Computed values

HSE06@PBE predicts that monoclinic Cd1 Mg1 Te6 Zn4 (space group Cm) has a computed bandgap energy of 1.89 eV. hybrid DFT (HSE06) gives a (10-11)-cut slab of Al1 P3 (≈10 Å thick, Al → Ge substitution at the outermost Al sites) a computed bandgap energy of 0.00 eV. r2SCAN-L gives Ga2TiO5 (space group Cmcm) a computed bandgap energy of 3.02 eV. GW (G0W0 from r2SCAN) predicts that triclinic Bi1 P1 S1 (space group P1) (remark: doubtful: the cells may differ in a second way, such as a distortion that only some of them made, so their differences needn't come from the stated change) has a computed bandgap energy of 0.91 eV. DFT-PBEsol predicts that IrRu3Cu2 (space group P-3m1) has a computed bandgap energy of 0.00 eV. hybrid DFT (HSE06) gives trigonal Au1 In1 Pd2 Sn2 (space group P-3m1) a computed bandgap energy of 0.00 eV. HISS gives monoclinic lutetium disilicate (Lu<sub>2</sub>Si<sub>2</sub>O<sub>7</sub>) (space group P2<sub>1</sub>/c) a computed bandgap energy of 7.60 eV. Measurements on Lu2Si2O7 (C2/m) find an optical gap of 7.15 eV (10 K, exciton peak in synchrotron VUV luminescence excitation). DFT-PBEsol gives the rhombohedral Ag1 Cu1 F6 (11-20) surface (space group R-3) (7.9-Å-thick slab) (remark: doubtful: the gap is so narrow that the bands may be crossed or inverted) a computed bandgap energy of 0.14 eV. HISS predicts that the trigonal Ir1 Li1 Mn1 O6 (11-20) surface (space group P312) (10.0-Å-thick slab) has a computed bandgap energy of 2.10 eV. HISS predicts that the monoclinic Cd1 Pb3 Se1 Te3 (010) surface (space group Cm) (6.6-Å-thick slab) has a computed bandgap energy of 1.11 eV. r2SCAN+SOC predicts that the orthorhombic Ir1 P1 Zr1 (100) surface (space group Pnma) (13.0-Å-thick slab) has a computed bandgap energy of 0.00 eV. hybrid DFT (HSE06) predicts that a (110) film of Tl5BiTe4 (about 9 Å thick (on the ordered crystal's own axes)) has a computed bandgap energy of 1.23 eV. hybrid DFT (HSE06) gives the trigonal As2 Mo1 Ta1 (10-10) surface (space group P-3m1) (8.6-Å-thick slab) a computed bandgap energy of 0.00 eV. HISS gives the triclinic Au1 Ga1 Te3 (010) surface (space group P-1) (12.8-Å-thick slab) a computed bandgap energy of 0.48 eV. DFT (r2SCAN) gives a (110)-cut slab of Au8 Cu2 Mn1 (thickness t ≈ 8 Å (ordered-cell indices), Hg substitution at the outermost Au sites) a computed bandgap energy of 0.00 eV. mTASK gives the rhombohedral Pd3 Sn4 (10-11) surface (space group R-3m) (11.0-Å-thick slab) a computed bandgap energy of 0.00 eV. DFT-PBEsol predicts that the rhombohedral Ni1 Ru5 (10-10) surface (space group R32) (8.0-Å-thick slab) has a computed bandgap energy of 0.00 eV. HISS predicts that ZrSi2 (space group P21/m) has a computed bandgap energy of 0.00 eV. Experimentally, ZrSi2 (phase not stated) has a band gap of 0 eV (metallic, no gap). hybrid DFT (HSE06) gives Cu2GeSSe2 (space group Imm2) a computed bandgap energy of 0.00 eV. HSE12s predicts that tetragonal Ag1 Al1 Co1 Ti1 (space group P4mm) has a computed bandgap energy of 0.00 eV. DFT (LDA) predicts that the trigonal C1 Mo2 Pt1 (10-10) surface (space group P-3m1) (5.0-Å-thick slab) has a computed bandgap energy of 0.00 eV. HSEsol predicts that a 2D slab of monoclinic As1 Mn1 S4 (space group C2/m) (number of layers: 2) has a computed bandgap energy of 0.00 eV. r2SCAN+SOC gives AuAl (space group I4/mcm) a computed bandgap energy of 0.00 eV. As measured, AuAl (phase not stated) has a band gap of 0 eV (metallic, no gap). DFT (r2SCAN) predicts that the tetragonal Co2 Ga2 Sr1 (100) surface (space group I4/mmm) (8.3-Å-thick slab) has a computed bandgap energy of 0.00 eV.